Computed values

[r2SCAN+rVV10, harmonic] rhombohedral Ti9Cd2Tl2Al2C5 in R3m: minimum optical phonon frequency at q = 0 (r2SCAN, imaginary given as negative) = 26 1/cm, maximum Γ-point phonon frequency ω_max (r²SCAN, no non-analytic term correction) = 656 1/cm, lowest cell-doubling phonon frequency (r2SCAN, negative if imaginary) = 14 1/cm, phonon ω_min (r2SCAN, negative if imaginary, else 0) = 0 1/cm, ω_max (r2SCAN) = 693 1/cm, average phonon frequency ⟨ω⟩ calculated with r2SCAN = 315 1/cm
[HSE06] sillimanite (Al2SiO5): calculated bandgap = 7.07 eV; vs observed: band gap 9.1 eV (single crystal, XPS valence edge plus core-level electron energy loss onset)